DFT results

Q: What does MS0 give for Hf3CN2 (I4/mmm)?
A: The volume is 11.7 Å³/atom.

Q: What does r2SCAN give for CuGaSn (Fmmm)?
A: The volume is 17.9 Å³/atom.

Q: What does PBEsol give for HfZrSi (P4/nmm)?
A: The volume is 18.6 Å³/atom.

Task: estimate the r2SCAN result for AuSb (I4/mmm).
Answer: volume 23.6 Å³/atom

Task: estimate the PBEsol result for Cu4SeO (P-43m).
Answer: volume 16.9 Å³/atom

Task: estimate the MACE-MPA-0+D3(BJ) (machine-learned potential) result for Ti2Pt2S7Te (Cm).
Answer: volume 19.6 Å³/atom

Q: What does HSE06 give for RbKAgAs (P2_1/m)?
A: The volume is 32.1 Å³/atom.

Task: estimate the PET-OMAD-S (machine-learned potential) result for BaPb3S4 (Cmmm).
Answer: volume 27.3 Å³/atom

Task: estimate the r2SCAN result for NiAuIn2 (P4/mmm) (under 10 GPa).
Answer: volume 16.2 Å³/atom

In experiments on Bi2Te3 (R-3m), the volume is 33.87 Å³/atom (diffraction).
Q: What does LDA give for Bi2Te3 (I41md)?
A: The volume is 35.1 Å³/atom.

Q: What does r²SCAN+rVV10 give for GaAl3BP5 (R3m) (biaxially strained by -1% in the (0001) plane)?
A: The volume is 18.4 Å³/atom.

Task: estimate the PET-OMAD-S+D3(BJ) (machine-learned potential) result for Na6Al2AsP3 (Cm).
Answer: volume 20.8 Å³/atom

Task: estimate the r2SCAN result for ordered AlP0.5Sb0.5 (R3m) (biaxially strained by -1.5% in the (10-10) plane).
Answer: volume 24.3 Å³/atom

Task: estimate the r2SCAN result for La3YSc4S12 (Pm).
Answer: volume 22.5 Å³/atom

Q: What does PBEsol give for CsLiMgS2 (C2/m)?
A: The volume is 24.4 Å³/atom.

Task: estimate the LAK result for KLiSeO4 (F-43m).
Answer: volume 18.4 Å³/atom